C3H7N11O2 (Cc): calculated and measured properties

Volume. In the lab it is 9.58 Å³/atom (296 K, diffraction). Calculations give 9.08 Å³/atom with r2SCAN+rVV10.